{"compound": "trigonal CdHgSe2", "space_group": "P3m1", "method": "LDA", "atomic volume [Å3/atom]": 27.3}
{"compound": "rutile-type ZrO2", "space_group": "P42/mnm", "system": "+3.6% biaxial strain in the (001) plane", "method": "GLLB-SC", "computed band-gap energy [eV]": 6.39, "observed": "unstrained ZrO2 (P21/c): band gap = 5.5 eV"}
{"compound": "rhombohedral Eu2Zn15Ge2", "space_group": "R-3m", "method": "PBE+U", "max. atomic spin moment m_s [μ_B]": 6.710}
{"compound": "trigonal Sc2Ge2S5", "space_group": "P-3m1", "method": "LDA", "harmonic mean of the directional hole effective masses [m₀]": 0.603}
{"compound": "trigonal InGa2P3", "space_group": "P3m1", "method": "HSE06@PBE", "computed E_g^dir [eV]": 1.833}
{"compound": "orthorhombic SbB3N4", "space_group": "Imm2", "method": "PBE+D3(BJ)", "theoretical density [g/cm^3]": 3.342, "mean nearest-neighbor separation [Å]": 1.480, "lattice parameter a [Å]": 2.637, "unit-cell parameter b [Å]": 12.88, "c lattice constant [Å]": 6.150, "average Sb-site bond length (3 nearest neighbors) [Å]": 2.234}
{"compound": "rock-salt YBi", "space_group": "Fm-3m", "method": "r²SCAN", "Poisson's ratio (Voigt–Reuss–Hill average)": 0.245, "polycrystalline longitudinal sound velocity [km s⁻¹]": 3.695, "transverse sound velocity v_t of the polycrystalline aggregate [km s⁻¹]": 2.148, "elastic Debye temperature θ_D [K]": 224.5}
{"compound": "Sr2ZrTiO6", "space_group": "I4/m", "system": "+1.5% biaxial strain in the (110) plane", "method": "optB88-vdW", "computed E_g^dir [eV]": 2.586}
{"compound": "Zn2Sn2P3As", "space_group": "C2", "system": "+2% biaxial strain in the (010) plane, other dimensions held", "method": "GGA-PBE", "remark": "doubtful: the gap is so narrow that the bands may be inverted", "m_e* [m₀]": 0.02}
{"compound": "monoclinic Hg2CdTe3", "space_group": "C2", "method": "GGA-PBE", "atomic volume [Å3/atom]": 33.8}
{"compound": "hexagonal Mg2Bi", "space_group": "P6/mmm", "method": "SevenNet-0 (machine-learned potential)", "remark": "doubtful: it relaxed to a cell whose proportions differ from the given one's by over 8%", "lowest q = 0 optical phonon frequency ν_opt (minus sign if imaginary) [1/cm]": -106.6}
{"compound": "NaCl-type NaBr", "method": "GGA-PBEsol", "remark": "without LO-TO splitting", "ω_max(Γ) [1/cm]": 137, "observed": "NaBr (Fm-3m): highest zone-centre phonon = 135 cm⁻¹ (film, far-infrared transmission)"}